Calculated properties

When Ga2SeS (R3m) is calculated with rev-vdW-DF2 (remark: doubtful: it includes the strain energy of another functional's geometry), the formation energy is -0.65 eV per atom.
When HfTi2N3 (P-3m1) is calculated with DFT (PBE), the a-axis lattice constant is 3.094 angstrom and the unit cell dimension c is 7.483 angstrom.
When neutral V_N (next to 6 Al) in Al3ScN4 (Pm-3m) (32-atom cell, from the pure elements) is calculated with r2SCAN meta-GGA, the defect formation enthalpy ΔH_f is 6.30 eV.
We ran HSE06@PBE on K_Na in sodium hexafluoroarsenate (R-3) (1 in 4) and found that its calculated largest energy gap near the Fermi level is 7.472 eV and its calculated electronic gap between occupied and empty levels is 7.472 eV.
When Sr2HfZrS4O2 (C2/m) is calculated with MACE-MPA-0 (machine-learned potential) (remark: doubtful: the cell and its end members may not have kept one structure), the alloy formation enthalpy from the I4/m parent compounds Sr2HfZrO6 and Sr2HfZrS6 is 35.94 meV/atom.
We ran SCAN on a sheet of BiI3 and found that its ionization energy is 6.69 eV.
We ran PBE+D3(BJ) on As_S in Be5O4S (R3m) (1 in 4) (remark: doubtful) and found that its total spin magnetic moment of the cell is 0.000 μB and its maximum local spin moment is 0.000 μB.
We ran r2SCAN+rVV10 on the (100) surface of PdNiGaAs (Pmn21) (3.5 Å film) and found that its DOS within ~0.2 eV of E_F is 0.422 states/eV per atom.
We ran r2SCAN+rVV10 on Pt_Ni in nickel monoaluminide (R-3m) (under +1.6% of biaxial strain in the (0001) plane ({111} on the underlying cubic axes), 1 in 16) and found that its substitution energy is -1.09 eV.
When the (11-20) surface of Ga2Al3Sb4As (R3m) (8.7 Å film) is calculated with DFT (PBE), the ionization energy is 4.80 eV.
When WInAl5O12 (P1) is calculated with DFT (PBE), the alloy formation enthalpy from the R-3 parent compounds In6WO12 and Al6WO12 is 22.40 meV/atom.
We ran DFT (PBEsol) on Ni8GeSi7 (Pm) (remark: doubtful: it includes the strain energy of another functional's geometry) and found that its formation energy is -0.55 eV per atom.
We ran DFT (PBEsol) on silver(I) oxide (P42/nnm) (under -0.8% of biaxial strain in the (001) plane) and found that its a-axis lattice constant is 4.666 angstrom.
We ran DFT (PBEsol) on zinc metastannate (C2/m) and found that its relative permittivity ε_r (electronic contribution, averaged over directions) is 4.338 and its directionally averaged long-wavelength refractive index is 2.083.
We ran DFT-LDA on In_Ge (site 2 of 2) in ScGe2SbTe5 (P3m1) (1 in 8) (remark: doubtful) and found that its total spin magnetic moment of the cell is 0.000 μB and its maximum local spin moment is 0.000 μB.
Measurements on the (110) surface of AlSb (F-43m) find an ionisation energy of 5.22 eV ((110) face). We ran DFT (PBEsol) on an aluminum antimonide(110) slab (F-43m) (19.8 Å film) and found that its ionization energy is 4.86 eV.
We ran DFT (PBE) on VCu3SeS3 (R3m) and found that its relative permittivity ε_r (electronic contribution, averaged over directions) is 7.359 and its directionally averaged long-wavelength refractive index is 2.713.
When the (100) surface of SnGeSi (C2/m) (12.4 Å film, hydrogen-capped) is calculated with DFT (PBEsol), the electron affinity is 3.96 eV.
We ran RPBE on NbTaO5 (Pmn21) (remark: doubtful: it includes the strain energy of another functional's geometry) and found that its alloy formation enthalpy from the Pmmn parent compounds Ta2O5 and Nb2O5 is 1.550 meV/atom.
When neutral V_Ge in chalcopyrite zinc germanium arsenide (32-atom cell) is calculated with DFT (PBEsol), the mean outward displacement of first-shell atoms from the defect site is -0.333 angstrom and the maximum change in position of a host atom is 0.333 angstrom.
When a CuAl(11-20) slab (P-6m2) (9.8 Å film) is calculated with DFT-LDA, the γ_surf is 1.52 J m⁻².
When an orthorhombic copper germanium selenide(010) slab (17.8 Å film) is calculated with DFT (PBE), the vacuum work function is 4.81 eV.
We ran DFT (PBEsol) on Si5C3 (P1) (remark: doubtful: it relaxed to a cell whose proportions differ from the given one's by over 8%) and found that its DOS within ~0.4 eV of E_F is 0.115 states/eV per atom.
When a sheet of ReMoS4 (Cc) (1 layer) is calculated with DFT-LDA, the vacuum work function is 4.57 eV.